Simulation summary

When Al2GaInO6 [Cm, No. 8] (ε_biax = +0.75% in the (010) plane) is calculated with LDA, the hole mass (harmonic mean over directions) is 2.901 m_e, the energy relative to the unstrained cell is 1.350 meV/atom and the mean in-plane stress, positive in tension is 2.674 GPa. We ran rev-vdW-DF2 on Ge2Sc2O5 [P-3m1, No. 164] and found that its calculated smallest direct gap is 1.043 eV. When SnZnO3 [Cm, No. 8] is calculated with PBE, the volume is 13.2 Å³/atom. When TiHfRu4Si4 [P4/mmm, No. 123] is calculated with PET-OMat-S (machine-learned potential), the bulk modulus is 188 GPa. We ran PET-OMat-S (machine-learned potential) on GdCoAgB2 [I-4m2] and found that its shear modulus (Hill average) is 65.39 GPa, its Young's modulus (Hill average) is 170.5 GPa, its elastic constant C11 is 188.5 GPa, its elastic constant C12 is 135.1 GPa, its elastic constant C13 is 100.8 GPa and its elastic constant C33 is 253.5 GPa. We ran PBEsol on Na3BN2 [P2_1/c, No. 14] (ε_biax = -1.6% in the (100) plane) and found that its volume is 13.4 Å³/atom. In the lab, unstrained Na3BN2 (P21/c) shows a volume of 13.87 Å³/atom (diffraction). We ran AM05 on rock-salt NaBr [Fm-3m] (-2.4% biaxial strain in the (001) plane) (remark: without LO-TO splitting) and found that its top optical phonon is 150 cm-1. In the lab, NaBr (Fm-3m) shows a highest zone-centre phonon of 135 cm⁻¹ (film, far-infrared transmission). When InRuSn4 [I4/mcm] is calculated with SevenNet-l3i5 (machine-learned potential), the elastic constant C44 is 9.97 GPa. We ran PBEsol on GeSi2O6 [C222, No. 21] (+1.6% (010) biaxial strain, out-of-plane dimension fixed) and found that its mean electron mass is 0.53 m_e. We ran PET-OMAD-S (machine-learned potential) on PbGe2C [P-6m2, No. 187] and found that its energy of formation is 0.66 eV/atom. When Ni3Fe5Hf4 [P6_3/mmc, No. 194] is calculated with PBE, the energy of formation is -0.38 eV/atom. We ran LDA on LiNa3S4 [P3m1, No. 156] (ε_biax = +2% in the (0001) plane) and found that its energy relative to the unstrained cell is 3.618 meV/atom and its mean in-plane stress, positive in tension is 1.656 GPa. When Hf5TiN6 [P-3m1] is calculated with SevenNet-l3i5 (machine-learned potential), the energy of formation is -1.78 eV/atom. When NiPtS2 [R3m, No. 160] is calculated with r2SCAN+rVV10, the density of states within about 0.2 eV of the Fermi level is 0.543 states/eV per atom and the mean Fermi velocity is 5.267 10⁵ m/s. We ran HSE06@PBE on Zr2SrBaO6 [I-42m, No. 121] and found that its calculated smallest direct gap is 5.458 eV. When IrMnSi [Pnma, No. 62] is calculated with MACE-MPA-0 (machine-learned potential), the energy of formation is -0.56 eV/atom. When 6H-SiC [P63mc] (-0.8% biaxial strain in the (0001) plane) is calculated with PBE, the strain normal to the (0001) plane is 0.165 %. We ran PBE on Al2Cu3Ag3 [Pm, No. 6] and found that its energy of formation is -0.07 eV/atom. We ran PBEsol on CdGeP2 chalcopyrite and found that its lattice constant a is 5.718 Å, its lattice constant c is 10.84 Å, its density is 4.627 g/cm³ and its mean distance to the nearest neighbour is 2.387 Å. As measured, it has a = 5.741, c = 10.775 Å (chalcopyrite, 298 K) and a density of 4.48 g/cm³ (chalcopyrite). We ran MACE-MPA-0 (machine-learned potential) on Ga3PSb2 [I-4m2, No. 119] (lattice parameters set to Ga3AsSb2 values) and found that its elastic constant C44 is 39.96 GPa. We ran PBE on L12 Ni3Cu and found that its mean Fermi velocity is 2.798 10⁵ m/s and its largest spin moment on one atom is 0.516 μB. When ReCoCuPb [F-43m] is calculated with PBEsol, the density of states within about 0.2 eV of the Fermi level is 0.870 states/eV per atom, the mean Fermi velocity is 2.470 10⁵ m/s, the spin polarisation near the Fermi level is -15.07 % and the largest spin moment on one atom is 1.203 μB. When delafossite CuInO2 [R-3m] is calculated with SevenNet-l3i5 (machine-learned potential), the energy of formation is -1.15 eV/atom. We ran rev-vdW-DF2 on WMo3S8 [Imm2] (remark: doubtful) and found that its mean electron mass is 0.60 m_e.